Calculated properties

crystal & symmetry & case & lab value & functional & remark & result \\
\hline
La-Ni-Ga compound LaNi2Ga & R-3m & - & - & HSE06 hybrid DFT & without LO-TO splitting & maximum zone-center phonon frequency (no LO-TO splitting) 232 cm⁻¹ \\
GeHfO4 & Cmmm & - & GeHfO4 (I41/a): volume 10.34 Å³/atom (diffraction) & DFT (PBEsol) & - & volume 11 A^3/atom \\
HfCl2IBr & Pc & - & - & GAM & - & average electron effective mass 2.28 m_e \\
MoRu2Ni & P-6m2 & at 4.5 GPa & - & r2SCAN meta-GGA & - & 300 K lattice-scattering resistivity in the basal plane 24.32 μΩ·cm; phonon contribution to the c-axis resistivity at 300 K 33.26 μΩ·cm; electron-phonon coupling parameter 0.836; average distance an electron travels between collisions at 300 K 2.488 nm \\